When Pd3ZnIn4 (Im-3m) is calculated with r²SCAN+rVV10, the volume per atom is 17.5 Å^3/atom.
When KInOS (I2_12_12_1) is calculated with r2SCAN, the volume per atom is 23.3 Å^3/atom.
When GeB3 (Imma) is calculated with HSE06, the volume per atom is 10.6 Å^3/atom.
We ran r2SCAN on Li6BeO4 (Pmmn) and found that its volume per atom is 8.1 Å^3/atom.
When silicon hexaboride (R-3m) is calculated with PBEsol, the volume per atom is 9.2 Å^3/atom. In experiments on SiB6 (Pm-3m), the volume is 10.06 Å³/atom (diffraction).
We ran PBEsol on Hf2Pt2InSb (P-4m2) and found that its volume per atom is 21.0 Å^3/atom.
We ran r2SCAN on Ba3SiTe4Br2 (Cmc2_1) and found that its volume per atom is 40.9 Å^3/atom.
When In9S10 (P-3m1) is calculated with r2SCAN, the volume per atom is 25.8 Å^3/atom.
We ran r²SCAN+rVV10 on Ba10O9 (P4/mmm) and found that its volume per atom is 22.3 Å^3/atom.
When Tl2AgVO4 (C2/c) is calculated with r²SCAN+U, the volume per atom is 20.5 Å^3/atom.
When Rh2Pt (Immm) is calculated with r2SCAN, the volume per atom is 14.2 Å^3/atom.
We ran r2SCAN on Sc8O7N (Fm-3m) and found that its volume per atom is 11.0 Å^3/atom.
When MgAs2 (Pna21) is calculated with r²SCAN+rVV10, the volume per atom is 26.6 Å^3/atom.
We ran r²SCAN+rVV10 on CaGaSiAs3 (Cc) and found that its volume per atom is 24.9 Å^3/atom.
When MnSiP5 (Cm) is calculated with r2SCAN, the volume per atom is 15.1 Å^3/atom.
When ScTi3C3 (Pm-3m) is calculated with r2SCAN, the volume per atom is 12.1 Å^3/atom.
When TlAg2RhO4 (P-31m) is calculated with HSE06, the volume per atom is 14.3 Å^3/atom.
We ran r2SCAN on Cs2RbGaOS2 (P2_1/c) and found that its volume per atom is 30.0 Å^3/atom.
When RaZnCl2F2 (Cmc21) is calculated with r2SCAN, the volume per atom is 20.8 Å^3/atom.
We ran r2SCAN on MoOs6 (P6_3/m) and found that its volume per atom is 14.2 Å^3/atom.
When SrSnSe2 (P4/mmm) is calculated with r2SCAN, the volume per atom is 29.2 Å^3/atom.
When chalcopyrite GaAlAs2 is calculated with r2SCAN, the volume per atom is 22.8 Å^3/atom.
We ran HSE06 on MgSiTeO6 (P312) and found that its volume per atom is 10.2 Å^3/atom.
We ran r2SCAN on Hf5N4 (I4/m) and found that its volume per atom is 12.8 Å^3/atom.